Simulation summary

Task: estimate the GGA-PBEsol result for Ni₃PdPt₃Fe₇ (P4mm, tetragonal).
Answer: bulk modulus B0 217 GPa

Q: What does GGA-PBEsol give for TlZnSbBr6 (P312) (on the lattice of TlCdSbBr6)?
A: The bulk modulus B0 is 14 GPa.

Task: estimate the PET-OMat-S (machine-learned potential) result for Ni₂Co₅Si₂Ge₂ (P3m1, trigonal).
Answer: bulk modulus B0 174 GPa

Q: What does GGA-PBEsol give for ordered Mg₀.₅Hg₀.₅Se (P6̄m2, hexagonal)?
A: The bulk modulus B0 is 53 GPa.

Task: estimate the SevenNet-l3i5 (machine-learned potential) result for Ni₂BaGe (P6₃/mmc, hexagonal).
Answer: bulk modulus B0 70 GPa

Q: What does r²SCAN give for Tl2CdPbS4 (I-42m)?
A: The bulk modulus B0 is 30 GPa.

Q: What does r²SCAN give for Co₄Zr₃Ge₂Si₂ (Immm, orthorhombic)?
A: The bulk modulus B0 is 183 GPa.

Task: estimate the GGA-PBEsol result for Sr2CoCuP2 (P-6m2).
Answer: bulk modulus B0 83 GPa

Q: What does r²SCAN give for Mg3Hg4Se7 (R3m)?
A: The bulk modulus B0 is 50 GPa.

Q: What does PET-MAD-S 1.6 (machine-learned potential) give for CaSiF6 (R-3)?
A: The bulk modulus B0 is 14 GPa.

Q: What does PET-MAD-S 1.6 (machine-learned potential) give for BaAgCl6 (R-3m)?
A: The bulk modulus B0 is 29 GPa.

Q: What does PET-MAD-S 1.6 (machine-learned potential) give for GaIn₃PSb₃ (Pm, monoclinic)?
A: The bulk modulus B0 is 48 GPa.

Q: What does LDA give for SrSnS3 (Cmcm)?
A: The bulk modulus B0 is 65 GPa.

Q: What does GGA-PBEsol give for PbTe2 (Pa-3)?
A: The bulk modulus B0 is 34 GPa.

Task: estimate the GGA-PBEsol result for zinc dioxide (ZnO₂) (P4₂/mnm, tetragonal).
Answer: bulk modulus B0 119 GPa
As measured, ZnO2 (Pa-3) has a bulk modulus of 174 GPa (nanostructure, compression to 36 GPa at room temperature).

Task: estimate the LDA result for InGaNSb (P3m1).
Answer: bulk modulus B0 78 GPa

Task: estimate the MACE-MPA-0 (machine-learned potential) result for W2Mn3Au (P63/mmc).
Answer: bulk modulus B0 259 GPa

Q: What does MACE-MPA-0 (machine-learned potential) give for VFe4AlSi2 (R3m) (R3m order with 25% unlike pairs)?
A: The bulk modulus B0 is 234 GPa.

Q: What does Stillinger-Weber (force field) give for Hg₂Cd₂SSe₃ (P3m1, trigonal)?
A: The bulk modulus B0 is 56 GPa.

Q: What does SevenNet-0 (machine-learned potential) give for Ni₂Li (Fd3̄m, cubic)?
A: The bulk modulus B0 is 149 GPa.

Task: estimate the SevenNet-0 (machine-learned potential) result for K2MnFeC6N6 (Fm-3m).
Answer: bulk modulus B0 79 GPa

Task: estimate the HSE result for TlSrO₆I (P312, trigonal).
Answer: bulk modulus B0 85 GPa

Q: What does GGA-PBEsol give for Li₂SrBaS₂F₂ (P4mm, tetragonal)?
A: The bulk modulus B0 is 51 GPa.

Q: What does GGA-PBEsol give for ScB6As7 (R3)?
A: The bulk modulus B0 is 112 GPa.